DFT results

At the HSE06 hybrid DFT level, Al3Ti2Zn in P2/m, no. 10 shows a volume per atom of 15.5 Å³ per atom.

At the GGA-PBEsol level, the (101) surface of Tl2SeCl2Br4 in I4/m (11.6 Å film) shows an electron affinity χ of 4.72 eV.

At the r2SCAN meta-GGA level, a (110) slab of AgGaSc2 in P4/mmm, no. 123 (7.0 Å film) shows a DOS within ~0.2 eV of EF of 0.980 states/eV per atom.

According to r2SCAN meta-GGA, a (110) slab of GaLa2Pd in P4/mmm, no. 123 (12.9 Å film) has an E_surf of 0.84 J m⁻².

According to HSE06 hybrid DFT, Sn substituting for Nb in TiNb2Mo in Fm-3m (1 in 32) has a substitution energy E_sub of -1.38 eV.

According to r2SCAN meta-GGA, S2SbSc4 in Cmcm, no. 63 has a DOS within ~0.4 eV of EF of 0.547 states/eV per atom, a Voigt–Reuss–Hill shear modulus of 47.70 GPa, a Young's modulus (Voigt–Reuss–Hill average) of 121.9 GPa, a Poisson's ratio (Voigt–Reuss–Hill average) of 0.278, a polycrystalline longitudinal sound velocity of 6.038 km s⁻¹ and a polycrystalline transverse sound velocity of 3.350 km s⁻¹.

According to HISS, a (110)-cut slab of CaMgP2Sr (about 8 Å thick (on the ordered crystal's own axes)) has a calculated VBM–CBM gap of 1.60 eV.

According to HSE06+D3(BJ), a 2D sheet of BrClTh in P21/m, no. 11 (1 layer) has a DOS within ~0.2 eV of EF of 0.320 states/eV per atom.

At the SOGGA level, Hf substituting for Zr (13-fold site) in Fe2Si4Zr3 in C2/m, no. 12 (1 in 9) shows a DOS within ~0.4 eV of EF of 0.559 states/eV per atom.

According to r²SCAN+SOC, Ir2Ti2Y in I4/mmm, no. 139 has a formation energy from the elements of -0.92 eV/atom.

According to SOGGA, BiInMg14 in P4/mmm, no. 123 has a DOS within ~0.4 eV of EF of 0.413 states/eV per atom.

According to r2SCAN meta-GGA, neutral Cu on the Ge site (site 1 of 2) in Ba2CuGe3 in Fmmm, no. 69 (24-atom cell) has an average outward displacement of the defect's nearest neighbors of -0.024 Å and a maximum host-atom displacement of 0.063 Å.

At the PET-MAD-S 1.6+D3(BJ) (machine-learned potential) level, kesterite Cu2S4SiZn shows a volume per atom of 17.6 Å³ per atom. In experiments on Cu2S4SiZn (Pmn21), the volume is 18.26 Å³/atom (296 K, diffraction).

At the GGA-PBEsol level, a (010) slab of ordered ZnSe0.2Te0.8 in Cm, no. 8 (6.4 Å film) shows an ionization energy of 5.29 eV.

At the r²SCAN+SOC level, Na substituting for Ca in CaGa4 in I4/mmm, no. 139 (1 in 9) (remark: doubtful) shows a DOS within ~0.4 eV of EF of 0.229 states/eV per atom.

According to N12, neutral O at an interstitial site in InNb15 in Pm-3m, no. 221 (32-atom cell, In-rich) (remark: doubtful: it includes the strain energy of another functional's geometry) has a defect formation enthalpy ΔHf of -3.51 eV.